Calculated properties

Calculations on Zr3Sc2Zn in P4/mmm with PET-OMAD-S (machine-learned potential) yield a volume of 21 Å³ per atom.

With CHGNet 0.3.0 (machine-learned potential), we obtain for tetragonal NaAgAl$_{2}$S$_{4}$ in I$\bar{4}$ ((001) in-plane biaxial strain of -2%) a volume of 22 Å³ per atom.

With r2SCAN, we obtain for orthorhombic Sr$_{2}$Mg$_{2}$SiGe in Pmc2$_{1}$ a volume of 26 Å³ per atom.

With vdW-DF3-opt1, we obtain for cubic Nb$_{6}$SnBi in Pm$\bar{3}$ a volume of 19 Å³ per atom.

Calculations on tetragonal Cs$_{2}$TlVSe$_{4}$ in I$\bar{4}$2m (at 1 gigapascals) with MACE-MPA-0 (machine-learned potential) yield a volume of 35 Å³ per atom.

With HSE06, we obtain for orthorhombic YNiSi$_{2}$ in Amm2 a volume of 19 Å³ per atom.

Calculations on rhombohedral Mg$_{2}$Pb$_{3}$S$_{5}$ in R$\bar{3}$m (uniaxial strain ∥ [1$\bar{1}$00]: +1%) with PBEsol0 yield a volume of 22 Å³ per atom.

Calculations on YAg2GaSi in Cmcm with BEEF-vdW yield a volume of 20 Å³ per atom.

Calculations on tetragonal Li$_{2}$Pd$_{3}$Zn in P4/mmm with AM05 yield a volume of 13 Å³ per atom.

Calculations on rhombohedral Lu$_{2}$PbBr$_{2}$ in R$\bar{3}$m with rVV10 yield a volume of 30 Å³ per atom.

With PBEsol, we obtain for triclinic YSc$_{3}$S$_{8}$ in P1 a volume of 20 Å³ per atom.

With r2SCAN, we obtain for Y2Ir2Cd in Immm a volume of 21 Å³ per atom.

Calculations on rhombohedral Zr$_{2}$GaN in R3m with vdW-DF2 yield a volume of 17 Å³ per atom.

Calculations on cubic antiperovskite Ca$_{3}$SiO with BEEF-vdW yield a volume of 21 Å³ per atom. Experimentally, Ca3SiO (Pnma) has a volume of 20.98 Å³/atom (diffraction).

Calculations on rhombohedral BaCaBiSbO$_{6}$ in R3 with r2SCAN+D3(BJ) yield a volume of 15 Å³ per atom.

With PBEsol, we obtain for Nb4CuGaC2 in P-6m2 a volume of 14 Å³ per atom.